Compound	Space group	System	Method	Result	measured
ordered AlAs₀.₅Sb₀.₅	P4̄m2	-	PBE+D3(BJ)	hole mass (harmonic mean over directions) 0.193 m_e; shear modulus (Hill average) 34.04 GPa; Young's modulus (Hill average) 86.27 GPa; elastic constant C11 114.4 GPa; elastic constant C12 24.88 GPa	-
YLuAl₂O₆	P3̄m1	(101̄0)-plane biaxial strain: -2%	MACE-MPA-0 (machine-learned potential)	volume 12 Å³ per atom	-
Pb2InNbO6	Amm2	-	SevenNet-0 (machine-learned potential)	volume 15 Å³ per atom	-
GaP	-	2D slab	DFT-PBE	electron affinity 4.2 eV	-
In₇Te₁₀	R32	(112̄0)-plane biaxial strain: +2.4%, cell clamped out of plane	PET-MAD-S 1.6 (machine-learned potential)	energy relative to the unstrained cell 5.194 meV/atom; mean in-plane stress, positive in tension 0.845 GPa	-
ZrRu₃C	Pm3̄m	at 6 gigapascals	PBE+rVV10L	lowest optical phonon at the zone centre (negative if imaginary) 167.6 cm⁻¹	-
SnO₂	Fd3̄m	-	DFT-r2SCAN	volume 29 Å³ per atom	SnO2 (P42/mnm): volume = 11.92 Å³/atom (diffraction)
GeSi3	R3m	+1.5% biaxial strain in the (0001) plane	PET-OMat-S (machine-learned potential)	lowest optical phonon at the zone centre (negative if imaginary) 95.50 cm⁻¹	-